Computed values

With PBEsol, we obtain for MnPd2Co2 [R3m] (under biaxial strain of -2.4% in the (0001) plane) (remark: doubtful) a magnetic moment per atom of 1.35 μB per atom.

Calculations on SnGeSiN4 [Pm] (under biaxial strain of -2.4% in the (100) plane) with PBEsol yield a strain energy per atom of 12.62 meV/atom and a mean biaxial stress (tension positive) of -6.534 GPa.

With WC, we obtain for PtGe (platinum monogermanide) [P2_13] (remark: doubtful: it includes the strain energy of another functional's geometry) a formation energy from the elements of -0.30 eV/atom. Measurements on PtGe (Pnma) find a formation enthalpy of -90.79 kJ/mol (direct synthesis calorimetry).

With PBEsol, we obtain for AlCuTi2 [P4/mmm] a DOS near E_F (about ±0.2 eV) of 0.976 states/eV per atom.

Calculations on ordered In0.5Ga0.5AlO3 [R3] with revPBE+D3(BJ) yield a volume of 9.9 Å^3/atom.

With PBEsol, we obtain for HfSi4C5 [I-4] a formation energy from the elements of -0.13 eV/atom.

With PBE+D3(BJ), we obtain for α-tin(II) oxide (under biaxial strain of -3.6% in the (001) plane) an ε_⊥ (normal to the (001) plane) of 1.910 %.

Calculations on ordered GeS0.25Se0.5Te0.25 [Pm] (+1% [100] uniaxial strain) with rev-vdW-DF2 yield a strain energy per atom of 0.140 meV/atom and a uniaxial tensile stress (negative in compression) of 0.186 GPa.

With PBEsol, we obtain for WO3 (tungstia) [Cmcm] an electron band mass of 0.39 mₑ. As measured, WO3 (P21/c) has an electron mass of 0.9 m_e (298 K, approximate value).

Calculations on W3Ag2O9 [P-3m1] with PET-OMAD-S (machine-learned potential) yield a volume of 12.4 Å^3/atom.

Calculations on Cu2NCl [C2] with r²SCAN (remark: doubtful: it includes the strain energy of another functional's geometry) yield a formation energy from the elements of 0.25 eV/atom.

With TPSS, we obtain for Hf3TiNb2N6 [C2/m] (-3% uniaxial strain along [001]) a DOS near E_F (about ±0.4 eV) of 0.352 states/eV per atom.

Calculations on SnSi2 [P3m1] with GFN1-xTB (tight binding) yield an incompressibility of 67 GPa.

With PBEsol, we obtain for OsPbPAs [P3m1] a DOS near E_F (about ±0.2 eV) of 0.626 states/eV per atom and a mean Fermi speed of 4.651 10⁵ m/s.

Calculations on AlB2N3 [R-3c] with rev-vdW-DF2 yield a formation energy from the elements of -1.14 eV/atom.

Calculations on GaSb [Pa-3] with LDA yield a calculated energy band gap of 0.00 eV. Experimentally, GaSb (F-43m) has a band gap of 0.68 eV (300 K).

Calculations on WGe2 (tungsten digermanide) [I4/mmm] (under biaxial strain of -0.5% in the (100) plane) with CHGNet 0.3.0 (machine-learned potential) yield a strain energy per atom of 0.388 meV/atom and a mean biaxial stress (tension positive) of -0.751 GPa.

With PBE+D3(BJ), we obtain for MoSeS (molybdenum sulfoselenide) [P-3m1] (under biaxial strain of +3.6% in the (0001) plane) (remark: doubtful) a static relative permittivity of 14.6.

With PBE, we obtain for Hf2CSi [R-3m] (under biaxial strain of +2% in the (0001) plane) a volume of 15.9 Å^3/atom.

With PBEsol, we obtain for ordered In0.75Ga0.25P [Cm] an a-axis lattice constant of 13.53 Å, a b-axis lattice constant of 4.073 Å, a c of 7.073 Å, a mass density of 4.655 g cm⁻³, an avg. NN distance r_NN of 2.450 Å and a lattice parameter β (conventional cell) of 99.91 deg.

Calculations on Mn3Ge [P63/mmc] with LDA yield a magnetic moment per atom of 0.95 μB per atom. Experimentally, Mn3Ge (D0_22, I4/mmm) has a saturation moment per atom of 0.23 μB (298 K, composition Mn3.4Ge).

With LDA, we obtain for Ga6GdNa [P4/mmm] a magnetic moment per atom of 0.88 μB per atom.

Calculations on Pt3Ru5 [P-6m2] (ε_biax = +2.4% in the (0001) plane, all other strains zero) with PBEsol+SOC yield a DOS near E_F (about ±0.2 eV) of 1.182 states/eV per atom.

With PBE, we obtain for SnHfO4 [Cmmm] (-2.4% [100] uniaxial strain) a calculated minimum vertical band gap of 2.600 eV.